Computed values

DFT (LDA) run on AsGaIn5PSb4 [No. 8], uniaxial strain ε = -0.5% along [100] finished: average volume per atom = 30.0 Å^3/atom
PBEsol+D3 run on BGa2P3 [No. 36] finished: E_f = -0.33 eV per atom
DFT (r2SCAN) run on ordered Mg0.75Zn0.25O [No. 47], +2.4% biaxial strain parallel to (001), zero out-of-plane strain finished: ΔE vs. the undeformed cell = 13.34 meV per atom, average in-plane stress (σxx + σyy)/2 (tensile > 0) = 9.353 GPa
optPBE-vdW run on MgCoGe [P4/nmm], +1.5% biaxial strain in the (001) plane, other dimensions held finished: minimum optical phonon frequency ω_min at the Γ point (imaginary modes negative) = 130.3 cm⁻¹
BEEF-vdW run on ordered Ca0.5Sr1.5Zn [No. 99] finished: E_f = -0.17 eV per atom
rev-vdW-DF2 run on KLiTe [No. 194] finished: E_f = -1.08 eV per atom
DFT (r2SCAN) run on Ag2LiSbTe4 [No. 121] (remark: doubtful: the gap is so narrow that the bands may be inverted) finished: me* = 0.07 m0
DFT (r2SCAN) run on orthorhombic BaSi2, uniaxial strain ε = +1.5% along [001] finished: a-axis lattice constant = 8.996 Å, b = 6.734 Å, unit-cell edge length c = 11.77 Å, calculated density = 3.604 g/cm³, mean NN distance = 2.734 Å, smallest first-neighbour distance of silicon = 2.388 Å; vs experimental value: BaSi2 (Pnma): a = 8.92, b = 6.75, c = 11.57 Å (diffraction, on the paper's own axes); unstrained BaSi2 (orthorhombic BaSi2 type, Pnma): density 3.54 g/cm³
HSEsol run on Cr2MnS4 [No. 2] (remark: doubtful) finished: magnetic moment per atom = 0.00 μ_B/atom; vs experimental value: Cr2MnS4 (spinel, Fd-3m): saturation moment per atom 0.186 μB (low temperature, canted Mn sublattice)
DFT (r2SCAN) run on BaSiO3 [R-3m] finished: minimum optical phonon frequency ω_min at the Γ point (imaginary modes negative) = 110.9 cm⁻¹, average ε∞ = 3.664, orientationally averaged refractive index in the long-wavelength limit = 1.914, refractive index difference ne − no = -0.020; vs experimental value: BaSiO3 (P212121): refractive index 1.67
DFT-PBEsol run on Nb2PdSi2 [No. 71], uniaxial ε_[100] = +1.5%, ε⊥ = 0 finished: minimum optical phonon frequency ω_min at the Γ point (imaginary modes negative) = 112.0 cm⁻¹
DFT (r2SCAN) run on L12 TaRh3 [Pm-3m] finished: average volume per atom = 14.4 Å^3/atom; vs experimental value: volume 14.38 Å³/atom (diffraction)
hybrid DFT (HSE06) run on AgAuCaMgZn [No. 20] finished: average volume per atom = 21.8 Å^3/atom
LDA (VWN) run on 1T-Te2Zr, uniaxial ε_[1-100] = +4.5%, ε⊥ = 0 finished: average DOS within approximately ±0.2 eV of the Fermi level = 0.300 states/eV per atom, average band velocity magnitude at EF = 3.708 10⁵ m/s
MS-PBEl run on Ba2OS3Sn [No. 71] finished: me* = 0.34 m0
DFT (r2SCAN) run on cubic GaN, uniaxial strain ε = +1.5% along [111] finished: a-axis lattice constant = 4.521 Å, calculated density = 6.018 g/cm³, mean NN distance = 1.955 Å, smallest first-neighbour distance of gallium = 1.955 Å, distance from Ga to its farthest first-shell neighbor = 1.968 Å, mean strain normal to the load axis = -0.249 %; vs experimental value: unstrained GaN (zincblende, F-43m): density 6.095 g/cm³; unstrained GaN (β, F-43m): a = 4.52 Å